Computed values

GaTaO4 [F-43m] / PBEsol / Voigt–Reuss–Hill shear modulus: 17.97 GPa / Young's modulus (Voigt–Reuss–Hill average): 50.70 GPa / ν (Hill average): 0.410 / longitudinal wave speed cL in a polycrystal: 5.834 km s⁻¹ / polycrystalline transverse sound velocity: 2.273 km s⁻¹
HfTa4 [#12] / MACE-MPA-0 (machine-learned potential) / Voigt–Reuss–Hill shear modulus: 25.63 GPa / Young's modulus (Voigt–Reuss–Hill average): 73.12 GPa / ν (Hill average): 0.426 / longitudinal wave speed cL in a polycrystal: 3.564 km s⁻¹ / polycrystalline transverse sound velocity: 1.276 km s⁻¹ / elastic-constant Debye temperature TD: 161.7 K; vs experiment: Ta0.8Hf0.2 (alloy, Im-3m): Debye temperature 256.2 K (calorimetric, low-temperature specific heat)
BaSr2CaSeS3 [#6] / PET-OMat-S (machine-learned potential) / Voigt–Reuss–Hill shear modulus: 28.95 GPa / Young's modulus (Voigt–Reuss–Hill average): 71.70 GPa / highest zone-center phonon frequency of the computed cell: 237.7 1/cm / ΔH_mix relative to BaSr2CaSe4 (P2/m) and BaSr2CaS4 (P2/m): 11.38 meV atom⁻¹ / ν (Hill average): 0.238 / longitudinal wave speed cL in a polycrystal: 4.737 km s⁻¹
Y6In2O [Fm-3m] / PET-OMAD-S (machine-learned potential) / Voigt–Reuss–Hill shear modulus: 35.70 GPa / Young's modulus (Voigt–Reuss–Hill average): 90.25 GPa / stiffness matrix element C11: 101.7 GPa / stiffness matrix element C12: 44.79 GPa / stiffness matrix element C44: 41.54 GPa / ν (Hill average): 0.264
Ca2In2S5 [#164] / vdW-DF2 / Voigt–Reuss–Hill shear modulus: 15.83 GPa / Young's modulus (Voigt–Reuss–Hill average): 41.06 GPa / stiffness matrix element C11: 70.16 GPa / stiffness matrix element C12: 27.51 GPa / stiffness matrix element C13: 17.50 GPa
Al2Se2S [Cm] / MACE-MPA-0+D3(BJ) (machine-learned potential) / Voigt–Reuss–Hill shear modulus: 22.13 GPa / Young's modulus (Voigt–Reuss–Hill average): 56.14 GPa / ν (Hill average): 0.269
InNbO4 [F-43m] / PBEsol / Voigt–Reuss–Hill shear modulus: 10.13 GPa / Young's modulus (Voigt–Reuss–Hill average): 29.09 GPa / stiffness matrix element C11: 82.67 GPa / stiffness matrix element C12: 71.31 GPa / stiffness matrix element C44: 14.92 GPa
K2CaH3F [#71] / PET-MAD-S 1.6 (machine-learned potential) / Voigt–Reuss–Hill shear modulus: 17.87 GPa / Young's modulus (Voigt–Reuss–Hill average): 42.91 GPa / ν (Hill average): 0.201 / longitudinal wave speed cL in a polycrystal: 5.291 km s⁻¹ / polycrystalline transverse sound velocity: 3.237 km s⁻¹ / elastic-constant Debye temperature TD: 395.2 K
HgZnSeTe [#160] / PET-OMat-S (machine-learned potential) / Voigt–Reuss–Hill shear modulus: 16.60 GPa / Young's modulus (Voigt–Reuss–Hill average): 43.86 GPa / stiffness matrix element C11: 64.06 GPa / stiffness matrix element C12: 27.89 GPa / stiffness matrix element C13: 26.50 GPa / stiffness matrix element C33: 78.61 GPa
Na2LiInBrCl5 [P1] / PBEsol / Voigt–Reuss–Hill shear modulus: 7.95 GPa / Young's modulus (Voigt–Reuss–Hill average): 20.21 GPa / highest zone-center phonon frequency of the computed cell: 281.4 1/cm / ΔH_mix relative to Na2LiInBr6 (R3) and Na2LiInCl6 (R3): 1.423 meV atom⁻¹ / ν (Hill average): 0.272 / longitudinal wave speed cL in a polycrystal: 3.043 km s⁻¹
Ba2SrTi3O9 [P3m1] / PBEsol / Voigt–Reuss–Hill shear modulus: 60.45 GPa / Young's modulus (Voigt–Reuss–Hill average): 157.5 GPa / stiffness matrix element C11: 279.6 GPa / stiffness matrix element C12: 87.70 GPa / stiffness matrix element C13: 52.71 GPa
Sn3Pb3Si4Ge2 [Cm] / MACE-MPA-0 (machine-learned potential) / Voigt–Reuss–Hill shear modulus: 14.37 GPa / Young's modulus (Voigt–Reuss–Hill average): 38.73 GPa / highest zone-center phonon frequency of the computed cell: 284.4 1/cm / ΔH_mix relative to Sn3Si2Ge (Imm2) and Pb3Si2Ge (Imm2): 16.46 meV atom⁻¹ / ν (Hill average): 0.348 / longitudinal wave speed cL in a polycrystal: 3.237 km s⁻¹